Simulation summary

BeP2O6 in #122 by HSE -> computed min. direct gap 8.30 eV
K2MnCl6 in #225 by r2SCAN+U fit to orders -> magnon band width W_mag (fit to spin configurations) 3 meV, Curie-Weiss temperature from energy mapping -22 K, spin-wave speed c from a spin model fitted to the energies of magnetic orderings 1.9 km s⁻¹, mean-field T_N from exchange constants fitted to magnetic orderings 7 K [experimental value: Curie-Weiss temperature -30 K (K2PtCl6 type, powder, fit 63 to 295 K, magnetic susceptibility)]
BaAu2F8 in I422 by HSE -> computed min. direct gap 4.58 eV
AgAuS in #57 by GGA-PBEsol -> volume 23.4 A^3/atom
BaIBr in Pnma by HSE -> computed min. direct gap 4.50 eV, crystal density 5.02 g/cm³, energy relative to competing phases -21 meV/atom [experimental value: optical gap 5.35 eV (exciton peak in VUV luminescence excitation spectrum); BaIBr (Pnma): density 5.2 g/cm³ (single crystal, Eu-doped)]
Ca3(CN2)Te2 in #12 by DD-RSH-CAM with spin-orbit coupling -> offset of the lowest direct gap above the band gap calculated with DD-RSH-CAM 0.05 eV
CaLaNi10H in #65 by r²SCAN -> magnetic moment per atom 0.31 μB/atom
CsAgF3 in #140 by a test of r2SCAN's magnetic order (no splitting calculated) -> mean AM spin splitting at the HSE06 level 0.000 eV
LuZnSi in #109 by r²SCAN -> volume 18.5 A^3/atom
Ba2TaIrSe6 in #58 by r2SCAN+rVV10 -> formation energy per atom -1.37 eV per atom
ThGa2 in P6/mmm by r²SCAN -> shear modulus of elasticity 67 GPa, Young's modulus 165 GPa
Na2WF6 in I4/mmm by r²SCAN (remark: the magnetic order is undecided) -> site magnetic moment (max.) 0.87 μB, magnetisation μ_0M 0.00 T, FM stabilisation energy against the most favourable competing order -0.6 meV per magnetic atom
TlC4O2F2 in #2 by r2SCAN+rVV10 -> bulk modulus B 30 GPa
ZrTaSe3 in #182 by GGA-PBE -> volume 22.3 A^3/atom
CaTa2O6 in #41 by r²SCAN -> formation energy per atom -3.26 eV per atom
LaYPd6 in Fm-3m by GGA-PBEsol -> crystal density 10.41 g/cm³, D(E_F) 0.28 per eV per atom